Within r2SCAN+SOC, ordered NbGa0.5Al1.5 (R-3m) (at 9 GPa) is found to have a cell volume per atom of 14.8 Å³ per atom.
Within PET-MAD-S 1.6 (machine-learned potential), In3P2As (P-3m1) (-1% uniaxial strain along [0001]) is found to have a cell volume per atom of 21.4 Å³ per atom.
Pb6HgSe3Te4 (R3m) was studied in hybrid DFT (HSE06), where its cell volume per atom equals 41.7 Å³ per atom.
ordered AlAs0.25Sb0.75 (Pmm2) was studied in hybrid DFT (HSE06), where its cell volume per atom equals 27.6 Å³ per atom.
Within hybrid DFT (HSE06), Sr2TiRuO6 (I4/m) (at 20 GPa) is found to have a cell volume per atom of 10.9 Å³ per atom.
La3GeSe2 (C2/m) was studied in BEEF-vdW, where its cell volume per atom equals 29.8 Å³ per atom.
Within SevenNet-l3i5+D3(BJ) (machine-learned potential), NaLuRuH6 (F-43m) is found to have a cell volume per atom of 8.9 Å³ per atom.
Within DFT (PBEsol), Mg2InN (P63/mmc) is found to have a cell volume per atom of 16.9 Å³ per atom.
Within DFT (PBEsol), ZrS2 (C2/m) is found to have a cell volume per atom of 22.1 Å³ per atom.
VCo3S4 (P-43m) was studied in DFT (PBEsol), where its cell volume per atom equals 16.1 Å³ per atom.
SnPbGeTe3 (Cc) was studied in SevenNet-l3i5 (machine-learned potential), where its cell volume per atom equals 32.5 Å³ per atom.
PtPd2 (I4/mmm) was studied in PET-OMAD-S (machine-learned potential), where its cell volume per atom equals 14.7 Å³ per atom.
Within MACE-MPA-0 (machine-learned potential), TiNbAu (P4/nmm) is found to have a cell volume per atom of 17.5 Å³ per atom.
Within BEEF-vdW, Pd3S (Cmcm) is found to have a cell volume per atom of 16.4 Å³ per atom.
Within vdW-DF3-opt2, CsKNaP (P-3m1) (remark: doubtful: it relaxed to a cell whose proportions differ from the given one's by over 8%) is found to have a cell volume per atom of 33.8 Å³ per atom.
Mg4ZnCdS6 (C2/m) (at 15 GPa) was studied in DFT (PBEsol), where its cell volume per atom equals 15.3 Å³ per atom.
ordered In0.4Al0.6Sb (R3m) was studied in HISS, where its cell volume per atom equals 31.1 Å³ per atom.
Within DFT-LDA, PtNiSi4 (R-3m) is found to have a cell volume per atom of 14.3 Å³ per atom.
ordered Mg0.75Cd0.25O (P-6m2) was studied in SevenNet-0 (machine-learned potential), where its cell volume per atom equals 12.8 Å³ per atom.
Within PET-OMat-S (machine-learned potential), In6P3AsSb2 (P3m1) (-0.5% uniaxial strain along [1-100]) is found to have a cell volume per atom of 30.2 Å³ per atom.
Al5P2As3 (I-4m2) (at 6 GPa) was studied in WC, where its cell volume per atom equals 20.5 Å³ per atom.
TiMoCN (R-3m) was studied in PET-OMAD-S (machine-learned potential), where its cell volume per atom equals 9.8 Å³ per atom.
VMnAl2 (F-43m) was studied in HISS, where its cell volume per atom equals 12.3 Å³ per atom.
Within DFT (PBEsol), ScZrIr2 (C2/m) is found to have a cell volume per atom of 16.8 Å³ per atom.
Within DFT (r2SCAN), ordered PbZnSe1.5Te0.5 (R3m) is found to have a cell volume per atom of 31.5 Å³ per atom.
ZnS (R3m) was studied in DFT-LDA, where its cell volume per atom equals 18.6 Å³ per atom. Experimentally, ZnS (10-layer polytype, P63mc) has a volume of 19.76 Å³/atom (diffraction).
Rb3K3OTe2 (Fmm2) was studied in r2SCAN+D3(BJ)-ATM, where its cell volume per atom equals 34.8 Å³ per atom.
Ba2CaScSb2 (P-4m2) was studied in DFT (PBEsol), where its cell volume per atom equals 33.5 Å³ per atom.
LuIn2GaN4 (P3m1) was studied in PET-MAD-S 1.6 (machine-learned potential), where its cell volume per atom equals 14.8 Å³ per atom.
Ag3NbS2Te2 (C2) was studied in DFT (r2SCAN), where its cell volume per atom equals 27.4 Å³ per atom.
Ta4Mo3 (P6/mmm) was studied in r2SCAN+SOC, where its cell volume per atom equals 17.4 Å³ per atom.
Within OFR2, CsBrI2 (R-3m) is found to have a cell volume per atom of 42.9 Å³ per atom.